Calculated properties

r²SCAN run on monoclinic Na4Ti3OsO12 [Pc, No. 7] finished: static dielectric constant κ = 77.9
r²SCAN+rVV10 run on monoclinic BaSb3 [C2/m, No. 12] finished: width of the hyperbolic energy window = 0.02 eV, chroma in the L*a*b* color space = 2, CIELAB lightness = 74, color coordinate a* = 0.00, b* value = -2, smallest principal value of ħω_p = 0.99 eV
r²SCAN+rVV10 run on CaPbS2 [R-3m] finished: E_form = -1.55 eV/atom
r²SCAN run on Na2Ca3AgAs3 [Amm2] finished: CBM effective mass = 0.15 m_0
r²SCAN run on ScPd3B [Pm-3m] finished: V/N = 14.8 Å³ per atom
r²SCAN run on rhombohedral KNaCa2Cl6 [R3, No. 146] finished: E_form = -2.51 eV/atom
r²SCAN run on cubic Au3VTe4 [P-43m, No. 215] finished: magnetic moment = 0.00 μB/atom
r²SCAN+rVV10 run on trigonal Au3ScCl6 [P-31c, No. 163] finished: V/N = 23.8 Å³ per atom
r²SCAN+rVV10 run on chalcopyrite CdGeP2 [I-42d, No. 122] finished: E_form = -0.16 eV/atom; vs expt.: formation enthalpy -97.2 kJ/mol, or -0.252 eV/atom
r²SCAN run on rhombohedral Ba2As [R-3m, No. 166] finished: 300 K resistivity of 8-nm-wide square nanowires calculated with the r²SCAN functional = 54.1 micro-ohm cm
r²SCAN run on rhombohedral RbCd(NO2)3 [R3, No. 146] finished: magnetic moment = 0.00 μB/atom
r²SCAN+rVV10 run on InS [Pbca] finished: V/N = 24.1 Å³ per atom; vs expt.: InS (Pnnm): volume 23.29 Å³/atom (diffraction)